formula	space group	theory	remark	volume [Å³/atom]	experiment
CeTe3	Cmcm	vdW-DF3-opt2	-	31	CeTe3 (Ama2): volume 31.13 Å³/atom (diffraction)
orthorhombic Sr2Si5N8	Pmn21, No. 31	HSEsol	-	12	-
monoclinic Pb2VO2(SeO3)2Cl	P21, No. 4	revPBE+D3	D3 may have made this false	16	volume 15.75 Å³/atom (293 K, diffraction)
AlN	F-43m	RPBE	-	11	AlN (P63mc): volume 10.43 Å³/atom (diffraction)
α-Sr3(PO4)2	-	optB86b-vdW	-	13	volume 12.76 Å³/atom (diffraction)
stibnite Sb2S3	Pnma	rev-vdW-DF2	-	24	volume 24.22 Å³/atom (128 K, diffraction)
PbFCl-type BiOBr	-	LAK	-	23	volume 20.64 Å³/atom (diffraction)
1T-NiTe2	P-3m1, No. 164	PBE+U	-	27	volume 22.94 Å³/atom (diffraction)
hambergite (Be2(BO3)(OH))	-	revPBE+D3	-	8	volume 8.25 Å³/atom (diffraction)
full-Heusler Pd2HfGa	-	PET-MAD (a learned potential that was trained on r²SCAN), at its own relaxed structure and not DFT's	-	16	-
Th3P4-type La3Te4	-	PBE	-	32	volume 31.79 Å³/atom (diffraction)
AgIO3	Pca21	SCAN	-	15	volume 15.94 Å³/atom (diffraction)
monoclinic Ba2V2Te2O11	P21/m, No. 11	B3LYP	-	17	volume 16.18 Å³/atom (293 K, diffraction)
cubic ZrW2O8	P213, No. 198	r²SCAN	-	18	volume 17.44 Å³/atom (diffraction)
CdCl2-type NiCl2	-	rev-vdW-DF2	-	19	volume 20.31 Å³/atom (diffraction)
aluminum antimonide AlSb	-	PET-OMATPES (a learned potential that was trained on r²SCAN), at its own relaxed structure and not DFT's	-	30	volume 28.86 Å³/atom (diffraction)
CaTiSiO5	C2/c	vdW-DF2	-	12	volume 11.45 Å³/atom (diffraction)
orthorhombic CsSmGeSe4	P212121, No. 19	HSEsol	-	31	volume 31.04 Å³/atom (298 K, diffraction)
pyrite-type NiS2	Pa-3, No. 205	rVV10	-	16	volume 15.33 Å³/atom (diffraction)
tetragonal KAg2SbS4	I-42m, No. 121	r²SCAN0	-	25	volume 25.01 Å³/atom (diffraction)
post-perovskite CaPtO3	-	optB88-vdW	-	12	volume 11.40 Å³/atom (diffraction)
LBO (LiB3O5)	-	PBE+D3	-	9	volume 9.09 Å³/atom (98 K, diffraction)
MnP-type RhGe	-	vdW-DF2	-	18	volume 15.01 Å³/atom (diffraction)
CaSnO3	Pnma	r²SCAN+rVV10	-	12	volume 12.42 Å³/atom (diffraction)